[DFT (PBE)] AlTaO4 (space group I41md): calculated smallest direct gap = 2.678 eV
[GW (G0W0 from LDA)] 2H-lead iodide, ε_biax = -1.5% in the (0001) plane: calculated smallest direct gap = 3.123 eV [measured: unstrained PbI2 (P-3m1): band gap 2.4 eV (approximate)]
[DFT (PBEsol)] ordered Hf0.5Zr0.5O2 (space group P-4m2), ε_biax = +1.5% in the (001) plane: calculated smallest direct gap = 3.994 eV
[HSE06@PBE] SiO2 (space group P6222), +2.4% shear strain between [0001] and [11-20]: calculated smallest direct gap = 7.629 eV [measured: unstrained SiO2 (P42/mnm): optical gap 8.75 eV (single crystal, 290 K, optical absorption threshold)]
[HSE03] Ba2ZrTiO6 (space group Fm-3m), -2% biaxial strain in the (001) plane: calculated smallest direct gap = 3.681 eV
[DFT-LDA] SnZrS4, two-dimensional (2D) nanosheet, both in-plane lattice constants changed by +1% (remark: doubtful: the gap is so narrow that the bands may be crossed or inverted): calculated smallest direct gap = 0.670 eV
[DFT (PBE)] ordered Ge0.25Si0.75O2 (space group P3): calculated smallest direct gap = 4.624 eV
[r2SCAN meta-GGA] InScN2 (space group P-4m2), +1% biaxial strain in the (001) plane, other dimensions held: calculated smallest direct gap = 2.239 eV